Y6IrCd5 (Immm) by r2SCAN meta-GGA → calculated band-gap energy 0.00 eV
AsSbSe3 (Pnma) by HSE06+D3 → calculated band-gap energy 0.93 eV
Ga3PSe3 (Pmn21) by HSE06 hybrid DFT → calculated band-gap energy 1.66 eV
stannite-type Cu2SiTe4Zn by DD-RSH-CAM with spin-orbit coupling → calculated band-gap energy 0.96 eV; vs observed: band gap = 1.47 eV (stannite, 300 K, direct)
O5Ti2V (C2/c) by r2SCAN+U → calculated band-gap energy 0.60 eV
Bi2OSr4 (I4mm) by r2SCAN meta-GGA → calculated band-gap energy 1.29 eV
CdIn2S4 (Fd-3m) by HSE06 hybrid DFT → calculated band-gap energy 2.24 eV; vs observed: band gap = 2.21 eV (300 K, indirect, reflectivity)
wurtzite zinc sulphide (P63mc) by HSEsol → calculated band-gap energy 3.37 eV; vs observed: band gap = 3.87 eV
ZrSn2O6 (P-31m) by HSE06 hybrid DFT → calculated band-gap energy 5.06 eV
ordered Mg0.5Zn0.5S (Pna21) by HSE06 hybrid DFT → calculated band-gap energy 4.03 eV
BrDy2IO2 (P4mm) by HSE06 hybrid DFT (remark: 4f levels left out) → calculated band-gap energy 4.46 eV
Cu6SnWSe8 (F-43m) by r2SCAN meta-GGA → calculated band-gap energy 0.38 eV
Mg3Se2Te (Cmc21) by DD-r2SCANH with spin-orbit coupling → calculated band-gap energy 4.10 eV
RbS3Sn (P-1) by DD-r2SCANH with spin-orbit coupling → calculated band-gap energy 3.14 eV
ReTm3 (Pnma) by r2SCAN meta-GGA (remark: 4f levels left out) → calculated band-gap energy 0.00 eV
BaGa2SiSe6 (P1) by HSEsol → calculated band-gap energy 2.95 eV; vs observed: BaGa2SiSe6 (alloy, R3): band gap = 2.88 eV
Cs2NaTbCl6 (Fm-3m) by HSE06 hybrid DFT (remark: 4f levels left out) → calculated band-gap energy 6.55 eV; vs observed: Cs2NaTbCl6 (Fm-3m): optical gap = 5.08 eV (nanostructure, UV-vis absorption)
Li2ErCuBr6 (C2) by r2SCAN+rVV10 (remark: 4f levels left out) → calculated band-gap energy 2.90 eV
neodymium oxyselenide (P-3m1) by an optimally tuned hybrid (remark: 4f levels left out) → calculated band-gap energy 3.84 eV
MgAl2O4 (R3m) by an optimally tuned hybrid → calculated band-gap energy 8.30 eV
B2MgO5Sr (P21/c) by HSE06 hybrid DFT → calculated band-gap energy 6.62 eV
O5PSb (P212121) by HSE06 hybrid DFT → calculated band-gap energy 4.65 eV
Gd2O2Se (P-3m1) by HSE06 hybrid DFT → calculated band-gap energy 3.20 eV; vs observed: band gap = 3.6 eV (powder)
Ta13W3 (Amm2) by r2SCAN+rVV10 → calculated band-gap energy 0.00 eV